First-principles data

PBE+D3(BJ) predicts that stishovite (silicon(IV) oxide) has a calculated Eg (direct) of 5.202 eV. In the lab, SiO2 (P42/mnm) shows an optical gap of 8.75 eV (single crystal, 290 K, optical absorption threshold).

GW (G0W0@PBE) predicts that 2H-SnS2 in P-3m1 (-1.6% biaxial strain in the (0001) plane) has a calculated Eg (direct) of 2.782 eV. In experiments on unstrained SnS2 (CdI2 type, P-3m1), the smallest direct gap is 2.88 eV (single crystal, forbidden direct transitions, optical absorption).

r2SCAN meta-GGA predicts that ordered Ge0.25Si0.75O2 in #160 has a calculated Eg (direct) of 5.516 eV.

DFT (PBEsol) gives GeSnSi4N8 in P1 (+2.4% uniaxial strain along [100]) a calculated Eg (direct) of 2.792 eV.

HSE06@PBE predicts that Pb2BiTaO6 in #38 (+2.4% biaxial strain in the (001) plane) has a calculated Eg (direct) of 3.038 eV.

r2SCAN meta-GGA gives WMoO6 in P21 a calculated Eg (direct) of 1.670 eV.

HSE06 hybrid DFT predicts that antifluorite dipotassium monosulfide has a calculated Eg (direct) of 3.784 eV.

rev-vdW-DF2 predicts that ordered W0.5Mo0.5Te2 in #187 (+3% biaxial strain in the (0001) plane, other dimensions held) has a calculated Eg (direct) of 0.717 eV.

HSE06@PBE gives wurtzite zinc monoselenide in #186 a calculated Eg (direct) of 2.431 eV. As measured, it has a band gap of 2.8 eV (wurtzite, 0 K, direct).

DFT (PBE) gives tetragonal rutile tin(IV) oxide (-1% biaxial strain in the (001) plane) a calculated Eg (direct) of 1.051 eV. In experiments on unstrained SnO2 (rutile, P42/mnm), the band gap is 3.7 eV.

GW (G0W0@PBE) predicts that rock-salt CaSe in Fm-3m (+3.38% shear strain between [001] and [110]) has a calculated Eg (direct) of 4.529 eV. As measured, unstrained CaSe (NaCl type, Fm-3m) has a smallest direct gap of 4.9 eV (single crystal, 2 K, direct gap at X point).

DFT (PBEsol) predicts that HfZrTi2O8 in #21 (-1.5% biaxial strain in the (001) plane) has a calculated Eg (direct) of 2.184 eV.

HSE06@PBE predicts that GaAl2PAs2 in #156 (+1% uniaxial strain along [0001], other dimensions held) has a calculated Eg (direct) of 2.134 eV.

HSE06@PBE gives PbF2 in Fm-3m a calculated Eg (direct) of 5.894 eV. Experimentally, PbF2 (Fm-3m) has a band gap of 5.0 eV (cubic).

B3LYP gives lead(II) titanate in #221 (on the lattice of PbHfO3) a calculated Eg (direct) of 3.175 eV.

PBE+D3(BJ) gives CsRbSnBr6 in #216 a calculated Eg (direct) of 1.180 eV.

HSEsol gives Cd3In2SnO8 in #8 (+1.6% biaxial strain in the (010) plane) a calculated Eg (direct) of 1.574 eV.

HSE03 predicts that a sheet of SnSe (-2% biaxial strain in its plane) (remark: doubtful: the k-points may have missed a band edge, or a crossing of bands) has a calculated Eg (direct) of 0.991 eV.

HSE06 hybrid DFT gives Sc2InAlO6 in #146 a calculated Eg (direct) of 5.648 eV.

DFT (PBEsol) predicts that ordered Ge1.5Si1.5N4 in #6 (-2% uniaxial strain along [001]) has a calculated Eg (direct) of 3.420 eV.

DFT (PBEsol) gives K2MgSnF6 in Fm-3m (at 5 GPa) a calculated Eg (direct) of 4.031 eV.

GW (G0W0@PBE) gives monoclinic hafnium(IV) oxide (+1% biaxial strain in the (010) plane) a calculated Eg (direct) of 5.702 eV. Experimentally, unstrained HfO2 (monoclinic, P21/c) has a smallest direct gap of 5.61 eV (powder, 300 K, diffuse reflectance).

r2SCAN meta-GGA gives HfSiC2 in P63mc a calculated Eg (direct) of 1.319 eV.

DFT (PBEsol) gives Y6ScGaN8 in C2/m (-3% uniaxial strain along [010]) a calculated Eg (direct) of 0.416 eV.

HSE06@PBE predicts that beryllium dichloride in #164 has a calculated Eg (direct) of 7.658 eV.

GW (G0W0@PBE) predicts that titanium orthosilicate in #65 (on the lattice of SnSiO4) has a calculated Eg (direct) of 2.637 eV.

PBE0@PBE predicts that lithium zinc thiophosphate in #82 has a calculated Eg (direct) of 5.016 eV.

HSE06@PBE predicts that 4H-zinc monosulfide (-0.8% biaxial strain in the (0001) plane) has a calculated Eg (direct) of 3.454 eV. In the lab, unstrained ZnS (4H, P63mc) shows a band gap of 3.85 eV.

PBE0@PBE predicts that Pb3TeO6 in #63 has a calculated Eg (direct) of 2.627 eV.

GLLB-SC gives ordered ZnS0.875Se0.125 in #156 a calculated Eg (direct) of 3.107 eV.

HSE06@PBE predicts that β-tritin tetranitride in #176 has a calculated Eg (direct) of 1.462 eV. In the lab, Sn3N4 (γ, spinel, Fd-3m) shows a band gap of 1.55 eV.

HSE06@PBE predicts that Li2Si2O5 in Ccc2 has a calculated Eg (direct) of 7.079 eV.